Computed values

| Formula | Space group | Theory | Result | experimental value |
|---|---|---|---|---|
| Mg₂ZnS₃ | C2/m | r2SCAN+rVV10 | density 3.42 g/cm³; energy above competing phases 108 meV/atom; cohesive energy 3.77 eV/atom | - |
| Li3ZnAlS4 | Pc | r2SCANh | calculated band gap 4.9 eV | - |
| Cs₂TcF₇ | P4/nmm | DFT (r2SCAN) | formation energy -2.6 eV/atom | - |
| AcPuO₄ | R3̄m | DFT (r2SCAN) | magnetic moment 0.5 μB/atom | - |
| RbNbTeO₆ | Imma | DFT (r2SCAN) | volume 15 Å³/atom | - |
| La₈Mg₃Al₂Si₇ | Pm | r2SCAN+rVV10 | density 4.72 g/cm³; energy above competing phases 38 meV/atom; cohesive energy 4.70 eV/atom; states at Fermi level 0.42 per eV per atom | - |
| ErRhAl | Pnma | DFT-PBE | volume 19 Å³/atom | - |
| Cs₄RbBr₅ | P4/mmm | HSEsol | volume 37 Å³/atom | - |
| MgMn2Ni4Al | P4/mmm | DFT (r2SCAN) | volume 12 Å³/atom | - |
| LaMn₂Si₂ | I4/mmm | DFT-PBE | density 5.92 g/cm³; energy above competing phases -18 meV/atom; cohesive energy 4.76 eV/atom; states at Fermi level 0.66 per eV per atom | - |
| Na2SO3 | P-3 | hybrid DFT (HSE06) | calculated least direct gap 6.72 eV; density 2.62 g/cm³; energy above competing phases 81 meV/atom | density 2.633 g/cm³ |
| Cs2InAsCl6 | Fm-3m | hybrid DFT (HSE06) | calculated least direct gap 0.55 eV | - |
| KH | Fm-3m | DFT (r2SCAN) | magnetic moment 0.0 μB/atom | - |
| Ag₂IrCl₆ | R3̄ | r2SCAN+rVV10 | formation energy -0.7 eV/atom | - |
| BaZn(CO₃)F₂ | P6₃/m | DFT (r2SCAN) | calculated band gap 5.8 eV | - |
| MgMnF₄ | Pnc2 | hybrid DFT (HSE06) | narrowing of the HSE06 gap on aligning the spins 0.72 eV; HSE06 gap with parallel spins 4.94 eV | - |
| CaGeO₃ perovskite | Pnma | DFT (r2SCAN) | density 5.15 g/cm³; energy above competing phases 65 meV/atom; cohesive energy 5.37 eV/atom | density 5.17 g/cm³ (perovskite) |
| Sc₄AlSn | P6̄m2 | DFT-PBE | largest atomic moment 0.25 μB; magnetisation 0.12 T; size of the spin polarisation at Fermi level 17 %; lead of parallel spins over the best other order 2.3 meV per magnetic atom | - |
| ZnWN₂ | P6₃mc | DFT (r2SCAN) | calculated least direct gap 1.46 eV | - |
| Rb₂AuP | Cmcm | r2SCAN+rVV10 | volume 30 Å³/atom | - |
| Be₃N₂ | P6₃/mmc | r2SCAN+rVV10 | density 2.71 g/cm³; energy above competing phases 31 meV/atom; cohesive energy 5.48 eV/atom | density 2.71 g/cm³ (β, hexagonal, theoretical density) |
| Li₃SbS₄ | I4̄2m | r2SCAN+rVV10 | magnetic moment 0.0 μB/atom | - |
| CsAu2As | R-3m | hybrid DFT (HSE06) | calculated least direct gap 2.27 eV | - |
| TaRuSb | F-43m | mBJ | calculated excess of the least direct gap over the band gap in mBJ 1.2 eV | - |
| AgCrS₂ | R3̄m | DFT (r2SCAN) | density 4.75 g/cm³; energy above competing phases -46 meV/atom; cohesive energy 3.81 eV/atom | - |
| Hg₃Au₂S₄ | P4̄2c | r2SCAN+rVV10 | density 8.51 g/cm³; energy above competing phases 39 meV/atom; cohesive energy 2.60 eV/atom | - |
| PbBe₂Ge₂O₇ | Pmn2₁ | DFT (r2SCAN) | formation energy -2.1 eV/atom | - |
| Gd₂MgSiO₆ | P2₁/c | DFT-PBE | volume 11 Å³/atom | - |
| Au₃Ga | Pmmn | DFT (r2SCAN) | density 15.82 g/cm³; energy above competing phases 57 meV/atom; cohesive energy 3.33 eV/atom; states at Fermi level 0.29 per eV per atom | - |
| TaSe₃ | P6₃/mcm | r2SCAN+rVV10 | magnetic moment 0.0 μB/atom | - |
| Bi₃O₃(OH)F₂ | P1 | hybrid DFT (HSE06) | calculated least direct gap 4.35 eV | - |
| pyroxene-type FeGeO₃ | - | r2SCAN+U | volume 11 Å³/atom | volume 11.36 Å³/atom (diffraction) |